Within PBE0, 8H hexagonal perovskite LiBa4Ta3O12 is found to have a calculated minimum vertical gap between the valence and conduction bands of 5.49 eV.
Ga2SnGeS6 in Fdd2 was studied in revPBE, where its lattice parameter a equals 7.405 Å, its lattice parameter b equals 46.693 Å and its c equals 12.435 Å. As measured, it has a = 7.229, b = 45.366, c = 11.607 Å (298 K, diffraction, on the paper's own axes).
AlBr3 (aluminum bromide) in P21/c was studied in AM05 (remark: it relaxed far from the starting structure), where its lattice parameter a equals 9.769 Å, its lattice parameter b equals 11.304 Å, its c equals 16.365 Å and its β angle equals 96.21 °.
Within rVV10, zinc-blende GaSb in F-43m is found to have a bulk modulus of 44 GPa. In experiments on it, the bulk modulus is 56.5 GPa.
zero-dimensional perovskite tetracesium lead hexabromide in R-3c was studied in revPBE, where its highest zone-center phonon frequency with LO-TO splitting equals 112 cm^-1.
Within HSE06 with spin-orbit coupling, CaZn2P2 in P-3m1 (on the r2SCAN structure) is found to have a calculated energy gap of 1.50 eV.
Within HSE06+D3, NaV2O5 in Pmmn is found to have a calculated minimum vertical gap between the valence and conduction bands of 1.61 eV. Measurements on NaV2O5 (Pmmn) find an optical gap of 0.9 eV (single crystal, 300 K, ellipsometry).
chalcostibite copper antimony disulfide in Pnma was studied in HSE06+D3, where its volume per atom equals 19.7 A^3/atom. As measured, it has a volume of 20.69 Å³/atom (diffraction).
nine-layer rhombohedral barium ruthenate was studied in rev-vdW-DF2, where its volume per atom equals 13.7 A^3/atom. Experimentally, BaRuO3 (R-3m) has a volume of 13.78 Å³/atom (diffraction).
KEuGeS4 in P21 was studied in DFT-LDA, where its spin contribution to the Eu magnetic moment equals 6.45 Bohr magnetons.
Cs2Hg3I8 in Cm was studied in r2SCAN meta-GGA, where its lattice parameter a equals 7.513 Å, its lattice parameter b equals 22.354 Å, its c equals 7.915 Å and its β angle equals 109.30 °.
BiO(IO3) in Pca21 was studied in vdW-DF3-opt2, where its lattice parameter a equals 5.636 Å, its lattice parameter b equals 11.042 Å and its c equals 5.716 Å. Measurements on it find a = 5.658, b = 11.039, c = 5.748 Å (296 K, diffraction, on the paper's own axes).